DFT results

Within GGA-PBEsol, tetragonal La2FeCoSi2 in No. 115 (-1.5% biaxial strain in the (001) plane) is found to have a computed bandgap of 0.00 eV.
hexagonal SnGe2 in No. 187 was studied in RPBE, where its computed bandgap equals 0.00 eV.
As measured, InAs0.50Sb0.50 (alloy, zinc blende, F-43m) has a band gap of 0.11 eV (film, 5 K, magneto-infrared transmission). In2AsSb in Pmm2 was studied in WC, where its computed bandgap equals 0.00 eV.
Within GGA-PBEsol, orthorhombic In4AlSb5 in No. 44 (at 1 GPa) (remark: doubtful: the gap is so narrow that the bands may be crossed or inverted) is found to have a computed bandgap of 0.09 eV.
In the lab, NaNbO3 (Pbcm) shows a band gap of 3.28 eV (approximate). orthorhombic NaNbO3 (sodium niobate) in No. 38 was studied in GW (G0W0 from PBE), where its computed bandgap equals 3.48 eV.
YScGaN3 in P3m1 was studied in DFT-LDA, where its computed bandgap equals 0.70 eV.
Experiment gives In0.75Ga0.25P (P63mc) a band gap of 1.6 eV (nanostructure, 10 K, photoluminescence assigned to band-to-band emission). Within GGA-PBE, rhombohedral In3GaP4 in No. 160 (+2% uniaxial strain along [0001], other dimensions held) is found to have a computed bandgap of 0.26 eV.
In the lab, CdCl2 (R-3m) shows a band gap of 6.4 eV (single crystal, near-normal-incidence reflectance). CdCl2 in P-3m1 was studied in HSE06@PBE, where its computed bandgap equals 4.79 eV.